MgHg2Zn3Te6 in Pmm2, at 2 GPa by GW (G0W0 from HSE06) => computed minimum direct band gap 1.813 eV
KSrSb in P6_3/mmc by DFT (LDA) => computed minimum direct band gap 0.423 eV
CaLa2HfO6 in R-3 by hybrid DFT (HSE06) => computed minimum direct band gap 6.192 eV, median energy of optical transitions 10.31 eV
C14H14B2N2O12Pt in P-1, at 1.5 GPa by DSH => computed minimum direct band gap 5.011 eV
Ba2BiTaO6 in C2/m, +1.5% uniaxial strain along [001], other dimensions held by CAM-B3LYP => computed minimum direct band gap 6.430 eV, median energy of optical transitions 11.37 eV [measured: Ba2BiTaO6 (R-3): band gap = 3.2 eV (film, 40 nm, optical absorption)]
Mg2SiS4 in P-3m1, +2% uniaxial strain along [11-20] by r²SCAN+D3(BJ) => computed minimum direct band gap 2.782 eV
Pb4CdSe5 in R-3m by hybrid DFT (HSE06) => computed minimum direct band gap 0.888 eV
Mg2SnZnSe4 in C2/m by WC (remark: doubtful: the gap is so narrow that the bands may be crossed or inverted) => computed minimum direct band gap 1.523 eV
ZrSiS4 in I4_1/amd, at 1 GPa by hybrid DFT (HSE06) => computed minimum direct band gap 2.739 eV
Ga3PAsSb in P3m1, +2% uniaxial strain along [0001] by hybrid DFT (HSE06) => computed minimum direct band gap 0.219 eV
C4H10N4O2 in P-1, at 4 GPa by r²SCAN0 => computed minimum direct band gap 7.534 eV
CaGeAs2 in I-42d, at 0.5 GPa by DFT (LDA) (remark: doubtful: the gap is so narrow that the bands may be crossed or inverted) => computed minimum direct band gap 0.572 eV
La2GeCl2 in R-3m, +2.4% biaxial strain in the (0001) plane, other dimensions held by HSE06+D3 => computed minimum direct band gap 1.143 eV, hole effective mass (harmonic mean over directions) 0.754 m₀, elastic strain energy 10.46 meV/atom, mean biaxial stress (tension positive) 2.221 GPa
Cd2PbS3 in P-3m1 by hybrid DFT (HSE06) => computed minimum direct band gap 1.991 eV
C28H14S2 in P-1 by DD-RSH-CAM => computed minimum direct band gap 2.980 eV
Pb2Zn2SeTe3 in P-4m2, at 1.5 GPa by r²SCANh => computed minimum direct band gap 1.457 eV, median energy of optical transitions 4.092 eV
ZnWO4 in I41/a by DFT-PBEsol => computed minimum direct band gap 1.998 eV
Ru2As3P in Pm, +2.4% biaxial strain in the (001) plane, other dimensions held by hybrid DFT (HSE06) => computed minimum direct band gap 1.415 eV, elastic strain energy 24.30 meV/atom, mean biaxial stress (tension positive) 9.839 GPa
Ag2SnCl6 in R-3, -3% biaxial strain in the (0001) plane, other dimensions held by mTASK => computed minimum direct band gap 2.982 eV
In4AlP4Sb in Imm2 by hybrid DFT (HSE06) => computed minimum direct band gap 1.099 eV
C10H16N2O2 in P-1, at 1 GPa by DFT (r2SCAN) => computed minimum direct band gap 3.313 eV
Al4SnGeTe2 in I-4 by DFT (r2SCAN) => computed minimum direct band gap 1.251 eV
Ag3LaAs2 in P-3m1 by GW (G0W0 from HSE06) => computed minimum direct band gap 0.203 eV, median energy of optical transitions 2.092 eV
FrLiHgTe2 in I-4m2 by r²SCAN0 => computed minimum direct band gap 2.180 eV, median energy of optical transitions 5.941 eV